Computed values

Co₂LiNaO₄ in No. 25 (-2.4% uniaxial strain along [001]) was studied in PBEsol, where its longest Na bond length in the first coordination shell equals 2.287 Å and its average lateral strain equals 0.461 %.

MnTe in P63/mmc was studied in r2SCAN (remark: doubtful: the result may owe much to the strain of another method's geometry), where its largest local magnetic moment (spin contribution) equals 4.107 Bohr magnetons. Experimentally, it has an ordered moment of 4.62 μB (for Mn, at 2 K, by neutron diffraction, on a single crystal).

Within PBEsol, C₂SiTi in No. 156 (P3m1 order with 38% unlike pairs) (remark: doubtful: it includes the strain energy of another functional's geometry) is found to have a ΔE relative to the P63mc configuration of -32.98 meV per atom.

Within r2SCAN, CaNiSi2O6 in C2/c (-1% uniaxial strain along [001]) is found to have a calculated E_gap of 3.1 eV.

Within GFN1-xTB (tight binding), C₅GeSi₄ in No. 156 is found to have an atomic volume of 11 Å³ per atom.

Within LDA, In4P3As in I-42m (remark: without LO-TO splitting) is found to have a highest optical phonon frequency at Γ of 336 cm^-1.

Within PBE+D3, Ga₄SSe₂Te in No. 160 (+2.4% biaxial strain in the (0001) plane, other dimensions held) is found to have an orientationally averaged effective hole mass (harmonic average) of 0.240 m0.

Within PBEsol, MoO₆W in No. 103 (+1.5% uniaxial strain along [001]) (remark: doubtful) is found to have an orientationally averaged effective hole mass (harmonic average) of 3.130 m0.

Within r2SCAN, beta-ZnP2 in P21/c is found to have an atomic volume of 20 Å³ per atom. Experimentally, ZnP2 (P41212) has a volume of 19.99 Å³/atom (diffraction).

cubic NV was studied in revPBE (remark: doubtful), where its N(E) within ~0.2 eV of EF equals 0.843 states/eV per atom.

Within GFN1-xTB (tight binding), C₇Ge₅ in No. 156 (-2% biaxial strain in the (0001) plane) is found to have a N(E) within ~0.4 eV of EF of 0.180 states/eV per atom, a strain energy Es of 12.16 meV per atom and an avg. in-plane stress (+ = tension) of -8.876 GPa.

MoO₄Ta in No. 14 was studied in vdW-DF-cx (remark: doubtful: it includes the strain energy of another functional's geometry), where its E_f equals -2.4 eV atom⁻¹.

rock-salt ClK (at 4 GPa) was studied in GLLB-SC, where its calculated Eg (direct) equals 10.27 eV. Experiment gives ClK (Fm-3m) at ambient pressure a band gap of 8.7 eV.

HfZrTi2O8 in Pm (-1% uniaxial strain along [001]) was studied in MACE-MPA-0+D3(BJ) (machine-learned potential), where its atomic volume equals 19 Å³ per atom.

Within PBE+D3(BJ), BeBrCl in No. 55 (-2% uniaxial strain along [001]) is found to have an atomic volume of 24 Å³ per atom.

Within r2SCAN, Hf3CN2 in P2/m (+3% biaxial strain in the (100) plane, other dimensions held) is found to have an average nearest-neighbor distance ⟨dNN⟩ of 2.286 Å, a shortest Hf–neighbor distance in the first coordination shell of 2.270 Å and a longest Hf bond length in the first coordination shell of 2.362 Å.